formula & space group & system & functional & remark & result & experiment \\
\hline
Cd3Sn5O8 & No. 8 & +1.2% isotropic strain within the (001) plane & rVV10 & - & largest Cd–ligand distance in the first coordination shell 2.736 Å; strain along the (001) plane normal -2.124 % & - \\
ordered In0.25Ga0.5Al0.25Sb & No. 1 & - & rSCAN & - & theoretical band gap 0.17 eV & - \\
silicon carbide (SiC) & No. 160 & - & PET-OMat-S (machine-learned potential) & - & formation energy per atom -0.11 eV per atom & SiC (F-43m): formation enthalpy -73.1 kJ/mol (give or take 0.033, at 298 K) \\
GaAl2As3 & No. 119 & - & SevenNet-l3i5 (machine-learned potential) & - & lowest optical phonon frequency at Γ (imaginary shown as negative) 82.95 cm^-1 & - \\
AuLi3O2 & No. 167 & - & DFT-PBE & - & hole conductivity effective mass (directional harmonic mean) 1.868 m_e & - \\
PtSnS4 & No. 156 & +0.8% isotropic strain within the (0001) plane & PBE+D3(BJ) & - & lowest optical phonon frequency at Γ (imaginary shown as negative) 29.77 cm^-1; one-third of the trace of the high-frequency dielectric tensor 11.14; long-wavelength refractive index n_∞ averaged over polarisation directions 3.338 & - \\
In2CuLiTe4 & No. 82 & +1% isotropic strain within the (001) plane & DFT-PBEsol & - & hole conductivity effective mass (directional harmonic mean) 0.203 m_e; E_strained − E_unstrained 0.827 meV per atom; mean in-plane stress (negative in compression) 0.425 GPa & - \\
ZrAg & P4/mmm & - & optB88-vdW & doubtful: it includes the strain energy of another functional's geometry & relative energy E_rel (reference: P4/nmm structure) 88.52 meV per atom & - \\
ZrTaGe2 & Pmmm & - & DFT-PBEsol & - & near-Fermi-level density of states (DOS, window half-width ≈ 0.2 eV) 0.519 states/eV per atom; average electron speed at the Fermi level 5.767 10⁵ m/s & - \\
NbMoN2 & No. 123 & with the lattice vectors of ZrNbN2 & DFT-PBEsol & - & near-Fermi-level density of states (DOS, window half-width ≈ 0.2 eV) 0.694 states/eV per atom; average electron speed at the Fermi level 5.090 10⁵ m/s; maximum local spin moment 0.000 μ_B & - \\
CuMo & No. 166 & - & DFT (r2SCAN) & - & mean atomic volume 13.9 Å³/atom & - \\
Ge2ZrO6 & Immm & - & DFT-PBE & - & hole conductivity effective mass (directional harmonic mean) 1.636 m_e & - \\